Simulation summary

| Formula | Space group | Case | measured | Theory | Calculated smallest direct gap [eV] |
|---|---|---|---|---|---|
| wurtzite indium monophosphide | - | at p = 0.5 GPa | InP (P63mc): band gap 1.42 eV (nanostructure, 300 K, photoluminescence) | HSE06 | 1.317 |
| CdMgSe₂Te₂Zn₂ | No. 35 | - | - | GLLB-SC | 1.849 |
| InGaPAs | Pmm2 | +1.5% biaxial strain in the (001) plane | - | HSE06 | 0.824 |
| CdGa2S4 | Fd-3m | - | CdGa2S4 (thiogallate, I-4): smallest direct gap 3.25 eV (300 K, forbidden transition, optical) | AM05 | 1.586 |
| lithium niobite (LiNbO₂) | - | (0001) plane strained biaxially by -0.5% | - | PBE | 1.667 |
| Al3AsSb2 | P3m1 | +1.5% biaxial strain in the (11-20) plane | - | GW (G0W0 from PBE) | 0.910 |
| t-zirconium oxide | - | (001) in-plane biaxial strain of +3.6%, no out-of-plane cell relaxation | ZrO2 (tetragonal, P42/nmc): smallest direct gap 5.87 eV (film, nanostructure, 5 nm layers in Al2O3 nanolaminate, Al2O3 absorption subtracted, optical transmission and reflection) | HSE06@PBE | 5.579 |
| BaCaTi2O6 | Pm | - | - | HSE06 | 3.752 |